{"compound": "CoPd", "space_group": "Pmma", "system": "+3% biaxial strain in the (001) plane, other dimensions held", "method": "MEAM (force field)", "E(ε) − E(0) [meV/atom]": 42.28, "average in-plane stress (tensile positive) [GPa]": 15.94}
{"compound": "UCo2Ni2Sn", "space_group": "Imm2", "system": "+2.4% biaxial strain in the (100) plane", "method": "PET-OMat-S (machine-learned potential)", "E(ε) − E(0) [meV/atom]": 11.15, "average in-plane stress (tensile positive) [GPa]": 5.139}
{"compound": "tetragonal CoFePd6", "space_group": "P4/mmm, no. 123", "system": "pressurized to 5 GPa", "method": "LDA", "magnetic moment per atom [Bohr magnetons per atom]": 0.85}
{"compound": "orthorhombic AuLaS2", "space_group": "Pnnm, no. 58", "method": "PBEsol", "cell volume per atom [Å³ per atom]": 24.5}
{"compound": "Pt5Ag3", "space_group": "Amm2", "method": "HSE06", "D(E) averaged from about 0.2 eV below to about 0.2 eV above EF [states/eV per atom]": 0.573}
{"compound": "tetragonal AlCo2Rh2Ti2Zn", "space_group": "P-4m2, no. 115", "system": "P-4m2 ordering, 67% unlike pairs", "method": "r²SCAN", "lattice parameter a [angstrom]": 4.093, "unit cell dimension c [angstrom]": 6.229, "D_calc [g/cc]": 8.143, "avg. NN distance rNN [angstrom]": 2.561}
{"compound": "Cr3Pt4Cu", "space_group": "P4/mmm", "method": "SevenNet-l3i5 (machine-learned potential)", "remark": "not the ground state", "lowest zone-center optical phonon frequency (negative if imaginary) [cm^-1]": 48.72}
{"compound": "tetragonal CoRh", "space_group": "P4/nmm, no. 129", "method": "LDA", "calculated E_gap [eV]": 0.00}
{"compound": "orthorhombic CN2O3Ti12", "space_group": "Cmm2, no. 35", "method": "r²SCAN", "maximum first-shell bond length around titanium [angstrom]": 2.110}
{"compound": "cubic BaCsP", "space_group": "F-43m, no. 216", "method": "PET-OMAD-S (machine-learned potential)", "remark": "without LO-TO splitting", "highest Γ-point phonon frequency [cm^-1]": 159}
{"compound": "monoclinic CoLa2O6Pt", "space_group": "P21/c, no. 14", "system": "ferromagnetic", "experiment": "CoLa2O6Pt (monoclinic double perovskite, P21/c): ordered moment 2.8 μB (for Co, 12 K, neutron powder diffraction)", "method": "LMBJ", "maximum atom-resolved spin moment [μB]": 2.710}
{"compound": "orthorhombic CV", "space_group": "Cmcm, no. 63", "experiment": "CV (Fm-3m): volume 9.14 Å³/atom (diffraction)", "method": "PBEsol", "cell volume per atom [Å³ per atom]": 8.2}
{"compound": "FeC4O4", "space_group": "Ibam", "system": "+2% uniaxial strain along [100]", "method": "MS-PBEl", "remark": "doubtful", "electron band mass [m0]": 3.83}
{"compound": "rhombohedral Sc2Se2Te", "space_group": "R3m, no. 160", "method": "LDA", "formation enthalpy [eV atom⁻¹]": -1.58}
{"compound": "Nb2NiAl3", "space_group": "R-3m", "method": "WC", "D(E) averaged from about 0.2 eV below to about 0.2 eV above EF [states/eV per atom]": 0.629}
{"compound": "cubic Ge6Pt7Zr4", "space_group": "Im-3m, no. 229", "method": "PET-OMat-S (machine-learned potential)", "lowest zone-center optical phonon frequency (negative if imaginary) [cm^-1]": -86.97}
{"compound": "monoclinic BiO7SbSi2", "space_group": "C2, no. 5", "method": "vdW-DF-cx", "cell volume per atom [Å³ per atom]": 13.6}
{"compound": "1T-PtSe2", "space_group": "P-3m1", "system": "+1.12% shear strain between [1-100] and [11-20]", "experiment": "PtSe2 (1T, P-3m1): band gap 0.62 eV (film, bilayer, scanning tunneling spectroscopy)", "method": "LDA", "calculated E_gap [eV]": 0.00}
{"compound": "Mg2CoZn3", "space_group": "R-3m", "method": "PBEsol", "lowest zone-center optical phonon frequency (negative if imaginary) [cm^-1]": 92.57}
{"compound": "tetragonal HgInPd10Se2", "space_group": "I4/mmm, no. 139", "system": "(001) biaxial strain, ε = -2%", "method": "r²SCAN", "lattice parameter a [angstrom]": 5.615, "unit cell dimension c [angstrom]": 14.56, "D_calc [g/cc]": 11.12, "avg. NN distance rNN [angstrom]": 2.618, "min. Pd–1NN distance [angstrom]": 2.542, "maximum first-shell bond length around palladium [angstrom]": 3.175}
{"compound": "rhombohedral Ag3Ca4Ge", "space_group": "R-3m, no. 166", "system": "uniaxial [11-20] strain of -1.6%", "method": "SevenNet-l3i5 (machine-learned potential)", "cell volume per atom [Å³ per atom]": 25.2}
{"compound": "cubic C2FeGaMn6", "space_group": "Fm-3m, no. 225", "method": "HSE06", "magnetic moment per atom [Bohr magnetons per atom]": 2.20}
{"compound": "tetragonal MgNi8", "space_group": "I4/mmm, no. 139", "system": "constrained to the Ni8Al lattice", "method": "r²SCAN", "C13 [GPa]": 168.7, "C33 [GPa]": 290.9, "C44 [GPa]": 143.7, "maximum atom-resolved spin moment [μB]": 0.644, "Voigt-Reuss-Hill Poisson ratio ν_VRH": 0.294, "polycrystalline longitudinal sound velocity [km/s]": 6.332}
{"compound": "cubic CSiY3", "space_group": "Pm-3m, no. 221", "method": "PBEsol", "formation enthalpy [eV atom⁻¹]": -0.54}